Simulation summary

DFT-r2SCAN predicts that CuPt2W (space group Cmmm) has a volume per atom of 14.4 Å³/atom. r²SCAN+rVV10 gives Sn4Pb4Se2Te3S3 (space group C2/m) a volume per atom of 28.7 Å³/atom. DFT-PBEsol gives Pt3Sb2 (space group Ibam) a volume per atom of 18.9 Å³/atom. rev-vdW-DF2 predicts that VInCGe (space group R3m) has a volume per atom of 15.7 Å³/atom. optB88-vdW gives SnAuAs (space group C2) a volume per atom of 26.3 Å³/atom. DFT-r2SCAN predicts that Zn2BaCs2S4 (space group C2/m) has a volume per atom of 30.1 Å³/atom. DFT-PBEsol predicts that Al3Ag2 (space group P-3m1) has a volume per atom of 17.5 Å³/atom. DFT-r2SCAN gives PdIrLa2 (space group P4/mmm) a volume per atom of 23.9 Å³/atom. DFT-r2SCAN gives Rb4Hg2O (space group C2/m) a volume per atom of 38.6 Å³/atom. DFT-PBEsol predicts that rock-salt scandium monophosphide has a volume per atom of 18.1 Å³/atom. Measurements on ScP (Fm-3m) find a volume of 18.74 Å³/atom (diffraction). SG4 predicts that ZnAg2Pd2 (space group I4/mmm) has a volume per atom of 15.0 Å³/atom. PET-OMAD-S (machine-learned potential) predicts that Pd3ZrSc2 (space group P4/mmm) has a volume per atom of 17.6 Å³/atom. r²SCAN+rVV10 gives SnVO4 (space group Cmmm) a volume per atom of 10.9 Å³/atom. EAM (force field) predicts that AgPd6Fe2 (space group C2/m) has a volume per atom of 14.3 Å³/atom. DFT-PBEsol gives Ni3Pd3Co (space group Imm2) a volume per atom of 12.4 Å³/atom. DFT-r2SCAN predicts that Cs5H4Br (space group C2/m) has a volume per atom of 36.2 Å³/atom. DFT-PBEsol predicts that Ti3TaNb2GeSi2 (space group Amm2) has a volume per atom of 15.7 Å³/atom. DFT-r2SCAN predicts that ZnTe (space group F-43m) has a volume per atom of 28.5 Å³/atom. Experimentally, it has a volume of 28.22 Å³/atom (diffraction). SevenNet-l3i5 (machine-learned potential) predicts that RhIrLaSb2 (space group P4/nmm) has a volume per atom of 22.2 Å³/atom. DFT-PBEsol predicts that ZrSc2O (space group P63/mmc) has a volume per atom of 16.8 Å³/atom. DFT-HSE06 gives Ga3AlBa2O8 (space group P3) a volume per atom of 15.7 Å³/atom. DFT-HSE06 predicts that barium zinc oxide (space group Pnma) has a volume per atom of 16.4 Å³/atom. Experiment gives BaZnO2 (P3121) a volume of 17.00 Å³/atom (diffraction). DFT-PBEsol predicts that Ca2Pb2TeS3 (space group I4/mmm) has a volume per atom of 26.5 Å³/atom. SevenNet-l3i5 (machine-learned potential) predicts that iridium diphosphide (space group P21/c) has a volume per atom of 15.5 Å³/atom.